{"compound": "tetragonal InBP₂", "space_group": "No. 115", "method": "PET-OMAD-S (machine-learned potential)", "V/N [Å³ per atom]": 17.5}
{"compound": "bcc Ba", "system": "external pressure of 1.5 GPa", "method": "r2SCAN meta-GGA", "V/N [Å³ per atom]": 56.4, "expt.": "Ba (Im-3m) at ambient pressure: volume 63.44 Å³/atom (300 K, diffraction)"}
{"compound": "cubic Cu₃SbTe₄", "space_group": "No. 215", "method": "DFT (PBEsol)", "V/N [Å³ per atom]": 23.9}
{"compound": "tetragonal Ga₂AlN₃", "space_group": "No. 119", "method": "DFT (PBEsol)", "V/N [Å³ per atom]": 11.1}
{"compound": "trigonal WSiC₂", "space_group": "No. 156", "method": "r2SCAN meta-GGA", "V/N [Å³ per atom]": 11.6}
{"compound": "YGa2", "space_group": "P6/mmm", "method": "r2SCAN+SOC", "V/N [Å³ per atom]": 20.8, "expt.": "volume 21.10 Å³/atom (diffraction)"}
{"compound": "rhombohedral ordered ZnS₀.₅Te₀.₅", "space_group": "No. 160", "method": "Stillinger-Weber (force field)", "V/N [Å³ per atom]": 24.3}
{"compound": "TiV2CN2", "space_group": "P-6m2", "method": "SevenNet-0 (machine-learned potential)", "V/N [Å³ per atom]": 9.5}
{"compound": "cubic Na₂Te", "space_group": "No. 225", "method": "DFT (PBEsol)", "V/N [Å³ per atom]": 31.8, "expt.": "volume 32.60 Å³/atom (diffraction)"}
{"compound": "cubic CoCuAl₂", "space_group": "No. 225", "method": "DFT (PBEsol)", "V/N [Å³ per atom]": 12.0}
{"compound": "trigonal GaAl₂P₂As", "space_group": "No. 156", "method": "PET-MAD-S 1.6 (machine-learned potential)", "V/N [Å³ per atom]": 21.2}
{"compound": "trigonal Pt₂Al₃", "space_group": "No. 164", "method": "EAM (force field)", "V/N [Å³ per atom]": 16.4}
{"compound": "Pb2SSe", "space_group": "P3m1", "method": "DFT (PBEsol)", "V/N [Å³ per atom]": 27.4}
{"compound": "orthorhombic SiS₂", "system": "uniaxial strain ε = +2.4% along [100]", "method": "PBEsol+D3", "V/N [Å³ per atom]": 22.9, "expt.": "unstrained SiS2 (Ibam): volume 24.65 Å³/atom (diffraction)"}
{"compound": "cubic AgCuAl₂", "space_group": "No. 225", "method": "r2SCAN meta-GGA", "V/N [Å³ per atom]": 14.7}
{"compound": "K2NiF4-type K₂MgF₄", "method": "DFT-LDA", "V/N [Å³ per atom]": 13.9}
{"compound": "B2 MgPd", "system": "under biaxial strain of +1% in the (001) plane", "method": "r2SCAN meta-GGA", "V/N [Å³ per atom]": 15.6, "expt.": "unstrained MgPd (Pm-3m): volume 15.19 Å³/atom (diffraction)"}
{"compound": "shandite-type Ni3Sn2S2", "space_group": "R-3m", "method": "PW91", "V/N [Å³ per atom]": 16.9, "expt.": "volume 16.25 Å³/atom (diffraction)"}
{"compound": "stishovite (SiO₂)", "space_group": "No. 136", "system": "uniaxial strain ε = -1% along [100]", "method": "BKS (force field)", "V/N [Å³ per atom]": 7.6, "expt.": "unstrained SiO2 (P42/mnm): volume 7.77 Å³/atom (300 K, diffraction)"}
{"compound": "rhombohedral GaBAsSb", "space_group": "No. 160", "method": "DFT (PBE)", "V/N [Å³ per atom]": 21.1}
{"compound": "hexagonal HfGa₂", "space_group": "No. 191", "method": "DFT (PBEsol)", "remark": "doubtful: the k-mesh, or the interpolation on it, may be too coarse", "V/N [Å³ per atom]": 16.8, "expt.": "HfGa2 (I41/amd): volume 17.36 Å³/atom (diffraction)"}
{"compound": "diamond cubic Sn", "system": "external pressure of 1.5 GPa", "method": "PBE+D3(BJ)", "V/N [Å³ per atom]": 34.6, "expt.": "Sn (Fd-3m) at ambient pressure: volume 34.19 Å³/atom (diffraction)"}
{"compound": "Au", "space_group": "Fm-3m", "system": "at 2 GPa", "method": "SevenNet-l3i5 (machine-learned potential)", "V/N [Å³ per atom]": 17.9, "expt.": "Au (Fm-3m) at ambient pressure: volume 16.96 Å³/atom (diffraction)"}
{"compound": "TiNi2Zr", "space_group": "Fm-3m", "method": "DFT (PBEsol)", "V/N [Å³ per atom]": 14.5}